GaRe3 [Fm-3m, cubic], at the lattice parameters of Mn3Ga; HSE (remark: doubtful); mean carrier speed at the Fermi energy 3.322 10⁵ m/s
InCd2Ba2 [Immm, orthorhombic]; GGA-PBEsol; E_form -0.35 eV/atom
ZnPt2Rh [I-4m2, tetragonal]; GGA-PBEsol; E_form -0.23 eV/atom
InGaK2O4 [P2/m, monoclinic]; GGA-PBEsol; elastic Debye temperature θD 457.8 K
Y2TeSe [R3m]; HSE; calculated Eg 0.00 eV
orthorhombic LaScO3 [Pnma], +2.4% uniaxial strain along [010]; HSE; calculated Eg 5.85 eV; vs experimental value: unstrained LaScO3 (Pnma): band gap = 6.0 eV (onset of optical conductivity)
Sn4Se5 [I4/m, tetragonal], at the lattice parameters of Sn4S5; MACE-MPA-0 (machine-learned potential) (remark: without LO-TO splitting); highest phonon wavenumber at q = 0 (without LO–TO splitting) 155 cm^-1
wurtzite CdS [P63mc], -1% uniaxial strain along [0001]; GGA-PBEsol; lowest optical phonon frequency at Γ (imaginary shown as negative) 41.32 cm^-1; average lattice thermal conductivity at 300 K 14.09 W/m·K; phonon thermal conductivity κph in the plane normal to c at 300 K 14.13 W/m·K; κL,c(300 K) 14.00 W/m·K; direction-averaged lattice contribution to the thermal conductivity at 300 K with every element isotopically pure 14.82 W/m·K; vs experimental value: unstrained CdS (P63mc): thermal conductivity = 0.16 W/(cm K), or 16 W/(m K) (283 K); unstrained CdS (greenockite, P63mc): thermal conductivity = 14 W/(m K) (in the basal plane), thermal conductivity = 16 W/(m K) (along c)
BiNa2LiBr6 [R3, rhombohedral]; TASK (remark: doubtful); hole conductivity effective mass (directional harmonic mean) 4.134 m₀
Pt3CoMg4Sb4 [P-43m, cubic]; GGA-PBEsol; density of states N(E) averaged over approximately EF ± 0.4 eV 0.515 states/eV per atom; maximum zone-centre vibrational frequency of the computational cell 272.3 cm^-1; enthalpy of mixing ΔH_mix from the F-43m end members MgCoSb and MgPtSb -7.487 meV/atom
PbZnAg2Te4 [I-42m, tetragonal]; PET-MAD-S 1.6 (machine-learned potential); B0 42 GPa
defect chalcopyrite cadmium gallium sulfide; HSE06@PBE; calculated lowest direct band-gap energy E_dir 3.272 eV; vs experimental value: smallest direct gap = 3.25 eV (thiogallate, 300 K, forbidden transition, optical)
Pb2HfSe4 [I4/mmm]; MACE-MPA-0 (machine-learned potential) (remark: without LO-TO splitting); highest phonon wavenumber at q = 0 (without LO–TO splitting) 209 cm^-1
Ni2ZrMg [P4/mmm, tetragonal]; GGA-PBEsol; E_form -0.29 eV/atom
NbHfC2 [R-3m, rhombohedral], +1% isotropic strain within the (11-20) plane; r²SCAN; (11-20) out-of-plane strain -0.521 %
ordered Fr2Se0.5S2.5 [Cm, monoclinic]; r²SCAN (remark: without LO-TO splitting); highest phonon wavenumber at q = 0 (without LO–TO splitting) 461 cm^-1
PbBi2SnO6 [R3]; LDA (remark: without LO-TO splitting); highest phonon wavenumber at q = 0 (without LO–TO splitting) 550 cm^-1
Pd2ZrP2 [P-3m1, trigonal]; AM05; density of states N(E) averaged over approximately EF ± 0.2 eV 0.625 states/eV per atom
WMoRu2 [Pmmm]; HISS; average volume per atom 14.3 Å^3/atom
CsIF [I4/mmm, tetragonal]; rMGGAC; calculated lowest direct band-gap energy E_dir 2.955 eV
hafnium monosulfide [P63/mmc, hexagonal]; LAK; density of states N(E) averaged over approximately EF ± 0.4 eV 0.288 states/eV per atom
Rh4Sn3Pb5 [P-43m]; HSE; B0 95 GPa
Ca2LiSbO [P4/mmm, tetragonal]; MACE-MPA-0 (machine-learned potential); average volume per atom 20.2 Å^3/atom
PdMoTi2 [P4/mmm, tetragonal]; GGA-PBEsol; lowest optical phonon frequency at Γ (imaginary shown as negative) 130.4 cm^-1; basal-plane ρe-ph at 300 K 19.44 μΩ cm; c-axis electron-phonon resistivity at 300 K 26.97 μΩ cm; electron-phonon coupling strength λ 0.435; electron mean free path at 300 K 6.909 nm
ScCu4Cd [F-43m], -1.2% biaxial strain in the (110) plane; GGA-PBEsol (remark: without LO-TO splitting); highest phonon wavenumber at q = 0 (without LO–TO splitting) 326 cm^-1
dilithium oxide [P-3m1, trigonal]; PBE0; calculated lowest direct band-gap energy E_dir 4.299 eV
In3NAs2 [P3m1, trigonal], -1.5% strain applied along the [0001] axis; optB88-vdW; density of states N(E) averaged over approximately EF ± 0.2 eV 0.124 states/eV per atom
stannite CuZn2InS4 [I-42m]; GGA-PBEsol; lowest optical phonon frequency at Γ (imaginary shown as negative) 81.21 cm^-1; average lattice thermal conductivity at 300 K 15.90 W/m·K; phonon thermal conductivity κph in the plane normal to c at 300 K 15.89 W/m·K; κL,c(300 K) 15.93 W/m·K; direction-averaged lattice contribution to the thermal conductivity at 300 K with every element isotopically pure 16.28 W/m·K
LaScS2 [P4/mmm]; HSE; average volume per atom 21.9 Å^3/atom
Zn3Cd4S5Te2 [R3m, rhombohedral], -0.5% isotropic strain within the (0001) plane; r²SCAN; average volume per atom 25.1 Å^3/atom
TiRhP [P-62m]; r²SCAN; average volume per atom 13.7 Å^3/atom
ReLiCl6 [C2/m, monoclinic]; rVV10; average volume per atom 23.0 Å^3/atom